Simulation summary

Within r2SCAN+rVV10, TaCu (space group Cmcm) is found to have a calculated VBM–CBM gap of 0.0 eV.
Within evGW0@r2SCAN, CdZn3S3Se (space group No. 8) is found to have a calculated VBM–CBM gap of 3.0 eV.
Within DFT (PBEsol), Bi3Se3O (space group P63/m) is found to have a calculated VBM–CBM gap of 0.0 eV.
Sr3MoO6 (space group P21/c) (-2% biaxial strain in the (100) plane) was studied in hybrid DFT (HSE06), where its calculated VBM–CBM gap equals 3.7 eV.
Pd3Sb (space group Pm-3m) (on the lattice of Ni3Sb) was studied in MS-PBEl, where its calculated VBM–CBM gap equals 0.0 eV.
EuHCl (space group P4/nmm) (+1% uniaxial strain along [110], other dimensions held) was studied in PBEsol+U, where its calculated VBM–CBM gap equals 1.9 eV.
In experiments on Bi2Te3 (rhombohedral tetradymite, R-3m), the band gap is 0.15 eV (spectroscopy). Within DFT (LDA), Bi2Te3 (space group No. 42) is found to have a calculated VBM–CBM gap of 0.3 eV.
Within DFT (r2SCAN), Ge7Si2C3 (space group No. 8) is found to have a calculated VBM–CBM gap of 0.0 eV.
Ba2BiSbO6 (space group No. 8) was studied in B3PW91, where its calculated VBM–CBM gap equals 1.7 eV.
LiRhSe2 (space group No. 166) was studied in hybrid DFT (HSE06), where its calculated VBM–CBM gap equals 1.6 eV.
SrSnOSe2 (space group P212121) was studied in DFT (r2SCAN), where its calculated VBM–CBM gap equals 2.1 eV.
Cs3TaS4 (space group No. 121) was studied in MN15-L, where its calculated VBM–CBM gap equals 1.4 eV.
When BiSeBr (Pnma) is measured, the optical gap is 1.54 eV (light polarised E perpendicular to c). Within rev-vdW-DF2, BiSeBr (space group No. 156) is found to have a calculated VBM–CBM gap of 1.2 eV.
HfO3 (space group No. 63) was studied in HSE06+D3(BJ), where its calculated VBM–CBM gap equals 5.2 eV.
CrIn (space group No. 227) was studied in DFT (PBEsol), where its calculated VBM–CBM gap equals 0.0 eV.
MgGa2HfO6 (space group No. 146) was studied in HLE17, where its calculated VBM–CBM gap equals 4.3 eV.